LaEuFe2O6 in Pmn21, no. 31 by r²SCAN+U → net spin moment 0.60 μB per atom
EuOBr in P4/nmm by PBE → atomic volume 23.8 Å^3/atom [measured: volume = 20.57 Å³/atom (diffraction)]